Calculated properties

According to MACE-MPA-0 (machine-learned potential), AuInGa4Se8 (space group F-43m, no. 216) (remark: without LO-TO splitting) has a highest phonon wavenumber at q = 0 (without LO–TO splitting) of 215 cm⁻¹.
According to MACE-MPA-0 (machine-learned potential), RuCoNi (space group P3m1) (remark: without LO-TO splitting) has a highest phonon wavenumber at q = 0 (without LO–TO splitting) of 240 cm⁻¹.
At the PBEsol level, TaRu (space group P4/mmm, no. 123) (remark: without LO-TO splitting) shows a highest phonon wavenumber at q = 0 (without LO–TO splitting) of 156 cm⁻¹.
At the PET-OMat-S (machine-learned potential) level, ZnSe (space group F-43m) (on the lattice of ZnS) (remark: without LO-TO splitting) shows a highest phonon wavenumber at q = 0 (without LO–TO splitting) of 254 cm⁻¹. In experiments on unstrained ZnSe (zinc blende, F-43m), the highest zone-centre phonon is 205 cm⁻¹ (powder, 300 K, Raman scattering).
According to PBEsol, rocksalt lanthanum monoarsenide (uniaxially strained by +0.5% along [111]) (remark: without LO-TO splitting) has a highest phonon wavenumber at q = 0 (without LO–TO splitting) of 131 cm⁻¹.
According to PBE, gallium(III) arsenide (GaAs) (under +2.25% shear between [110] and [001]) (remark: without LO-TO splitting) has a highest phonon wavenumber at q = 0 (without LO–TO splitting) of 255 cm⁻¹. When unstrained GaAs (F-43m) is measured, the highest zone-centre phonon is 269.1 cm⁻¹ (polycrystal, 295 K, micro-Raman).
At the PBEsol level, MgSi2 (space group P-3m1, no. 164) (remark: without LO-TO splitting) shows a highest phonon wavenumber at q = 0 (without LO–TO splitting) of 438 cm⁻¹.
At the PBEsol level, rock-salt InN (space group Fm-3m) (on the lattice of ScN) (remark: without LO-TO splitting) shows a highest phonon wavenumber at q = 0 (without LO–TO splitting) of 392 cm⁻¹. Experimentally, InN (F-43m) has a highest zone-centre phonon of 457 cm⁻¹ (film, Raman scattering).
At the MACE-MPA-0 (machine-learned potential) level, CuCrWS4 (space group P2/m) (remark: without LO-TO splitting) shows a highest phonon wavenumber at q = 0 (without LO–TO splitting) of 414 cm⁻¹.
At the PBEsol level, Ga6P5As (space group P3m1) (remark: without LO-TO splitting) shows a highest phonon wavenumber at q = 0 (without LO–TO splitting) of 382 cm⁻¹.
According to PBEsol, Rb3NbO8 (space group I-42m, no. 121) (remark: without LO-TO splitting) has a highest phonon wavenumber at q = 0 (without LO–TO splitting) of 913 cm⁻¹. Experimentally, Rb3NbO8 (I-42m) has a highest zone-centre phonon of 838 cm⁻¹ (powder, Raman).
According to PET-OMat-S (machine-learned potential), CaHgFe4O8 (space group R3m, no. 160) (remark: without LO-TO splitting) has a highest phonon wavenumber at q = 0 (without LO–TO splitting) of 641 cm⁻¹.
At the SevenNet-l3i5+D3(BJ) (machine-learned potential) level, Cu2SnGeO6 (space group R3) (remark: without LO-TO splitting) shows a highest phonon wavenumber at q = 0 (without LO–TO splitting) of 627 cm⁻¹.
At the LDA level, MgScS2I (space group I-4m2, no. 119) (remark: without LO-TO splitting) shows a highest phonon wavenumber at q = 0 (without LO–TO splitting) of 398 cm⁻¹.
At the SevenNet-l3i5 (machine-learned potential) level, NaLiO2 (space group P6_3/mmc, no. 194) (remark: without LO-TO splitting) shows a highest phonon wavenumber at q = 0 (without LO–TO splitting) of 814 cm⁻¹.
At the r²SCAN level, In4As3P (space group P-43m) (remark: without LO-TO splitting) shows a highest phonon wavenumber at q = 0 (without LO–TO splitting) of 297 cm⁻¹.
At the PBE level, hafnium orthosilicate (HfSiO4) (space group Cmmm, no. 65) (remark: without LO-TO splitting) shows a highest phonon wavenumber at q = 0 (without LO–TO splitting) of 831 cm⁻¹. Experimentally, HfSiO4 (I41/amd) has a highest zone-centre phonon of 1022 cm⁻¹ (powder, Raman spectroscopy).
According to PBE, magnesium silicon nitride (MgSiN2) (space group R3m, no. 160) ((0001) biaxial strain, ε = -1.5%) (remark: without LO-TO splitting) has a highest phonon wavenumber at q = 0 (without LO–TO splitting) of 1045 cm⁻¹. Measurements on unstrained MgSiN2 (wurtzite-derived orthorhombic, Pna21) find a highest zone-centre phonon of 1026 cm⁻¹ (powder, Raman).
At the PBE+D3(BJ) level, zincblende zinc(II) sulfide (space group F-43m, no. 216) (remark: without LO-TO splitting) shows a highest phonon wavenumber at q = 0 (without LO–TO splitting) of 279 cm⁻¹. In experiments on it, the highest zone-centre phonon is 278 cm⁻¹ (at 16 K, by Raman scattering).
At the LDA level, tetragonal barium titanium oxide (remark: without LO-TO splitting) shows a highest phonon wavenumber at q = 0 (without LO–TO splitting) of 508 cm⁻¹. Experiment gives it a highest zone-centre phonon of 520 cm⁻¹ (tetragonal perovskite, powder, 300 K, Raman spectroscopy).
According to PBEsol, InAlPSb (space group R3m, no. 160) ((0001) biaxial strain, ε = +1%) (remark: without LO-TO splitting) has a highest phonon wavenumber at q = 0 (without LO–TO splitting) of 408 cm⁻¹.
At the GFN1-xTB (tight binding) level, GaAlP2 (space group P3m1) (remark: without LO-TO splitting) shows a highest phonon wavenumber at q = 0 (without LO–TO splitting) of 370 cm⁻¹.
At the PBE+D3(BJ) level, In2SeS (space group P-6m2, no. 187) (remark: without LO-TO splitting) shows a highest phonon wavenumber at q = 0 (without LO–TO splitting) of 275 cm⁻¹.
At the PBEsol level, TaIrCoAl (space group P4mm) (remark: without LO-TO splitting) shows a highest phonon wavenumber at q = 0 (without LO–TO splitting) of 352 cm⁻¹.
At the rev-vdW-DF2 level, graphite (C) (space group P63/mmc) (-2.4% biaxial strain in the (0001) plane, other dimensions held) (remark: without LO-TO splitting) shows a highest phonon wavenumber at q = 0 (without LO–TO splitting) of 1711 cm⁻¹. Experimentally, unstrained C (P63/mmc) has a highest zone-centre phonon of 1338 cm⁻¹ (polycrystal, UV Raman).
At the LDA level, 2H-chromium diselenide (remark: without LO-TO splitting) shows a highest phonon wavenumber at q = 0 (without LO–TO splitting) of 414 cm⁻¹.
At the SevenNet-l3i5 (machine-learned potential) level, Sn2ZrTiO6 (space group Pmm2, no. 25) (remark: without LO-TO splitting) shows a highest phonon wavenumber at q = 0 (without LO–TO splitting) of 783 cm⁻¹.
According to PET-MAD-S 1.6 (machine-learned potential), La4SbBi3 (space group Pm-3m, no. 221) (remark: without LO-TO splitting) has a highest phonon wavenumber at q = 0 (without LO–TO splitting) of 101 cm⁻¹.
According to MACE-MPA-0 (machine-learned potential), In3GaAl2Sb6 (space group P-4m2, no. 115) ((001) biaxial strain, ε = +2%) (remark: without LO-TO splitting) has a highest phonon wavenumber at q = 0 (without LO–TO splitting) of 274 cm⁻¹.
At the PBE+D3(BJ) level, MoSeTe (space group P6_3mc, no. 186) (remark: without LO-TO splitting) shows a highest phonon wavenumber at q = 0 (without LO–TO splitting) of 322 cm⁻¹.
According to PBE, wurtzite mercuric sulfide (uniaxially strained by -2.4% along [11-20]) (remark: without LO-TO splitting) has a highest phonon wavenumber at q = 0 (without LO–TO splitting) of 268 cm⁻¹. Measurements on unstrained HgS (P3121) find a highest zone-centre phonon of 342 cm⁻¹ (Raman and infrared spectroscopy).
At the PET-OMat-S (machine-learned potential) level, ZrTi2NiSi4 (space group Pm, no. 6) (remark: without LO-TO splitting) shows a highest phonon wavenumber at q = 0 (without LO–TO splitting) of 459 cm⁻¹.